According to optPBE-vdW, CaCsSCl (R3m) (remark: without LO-TO splitting) has a maximum zone-center phonon frequency (no LO-TO splitting) of 252 cm⁻¹.

At the DFT (r2SCAN) level, Zn₃Se₂Te (Imm2) (+3% (001) biaxial strain) (remark: without LO-TO splitting) shows a maximum zone-center phonon frequency (no LO-TO splitting) of 206 cm⁻¹.

At the DFT (r2SCAN) level, mercury telluride (HgTe) (F-43m) (remark: without LO-TO splitting) shows a maximum zone-center phonon frequency (no LO-TO splitting) of 100 cm⁻¹. In the lab, HgTe (zinc blende, F-43m) shows a highest zone-centre phonon of 116 cm⁻¹ (film, 1.5 K, resonant Raman scattering).

According to SevenNet-l3i5 (machine-learned potential), YTeO (Cmce) (remark: without LO-TO splitting) has a maximum zone-center phonon frequency (no LO-TO splitting) of 419 cm⁻¹.

According to DFT (PBEsol), Cd2STe (Pmn21) (remark: without LO-TO splitting) has a maximum zone-center phonon frequency (no LO-TO splitting) of 269 cm⁻¹.

At the DFT (r2SCAN) level, N₂H₈AtCl (F-43m) (at 3 GPa) (remark: without LO-TO splitting) shows a maximum zone-center phonon frequency (no LO-TO splitting) of 3254 cm⁻¹.

At the SG4 level, silver telluride (Ag₂Te) (P6₃/mmc) (remark: without LO-TO splitting) shows a maximum zone-center phonon frequency (no LO-TO splitting) of 156 cm⁻¹.

At the GFN1-xTB (tight binding) level, Ga2AlBP4 (P3m1) (+3% biaxial strain in the (10-10) plane, other dimensions held) (remark: without LO-TO splitting) shows a maximum zone-center phonon frequency (no LO-TO splitting) of 603 cm⁻¹.